Within LAK, Bi2NbVO8 [I-4m2] is found to have a volume of 15.5 Å³/atom. Within DFT (PBE), Cd4Zn4S6TeSe [Fmm2] is found to have a volume of 24.5 Å³/atom. CsGaSe3 [P2_1/c] was studied in PET-OMAD-S (machine-learned potential), where its volume equals 31.3 Å³/atom. In experiments on CsGaSe3 (P21/c), the volume is 32.34 Å³/atom (diffraction). HfCoNiSi2 [I-4m2] was studied in MACE-MPA-0 (machine-learned potential), where its volume equals 13.6 Å³/atom.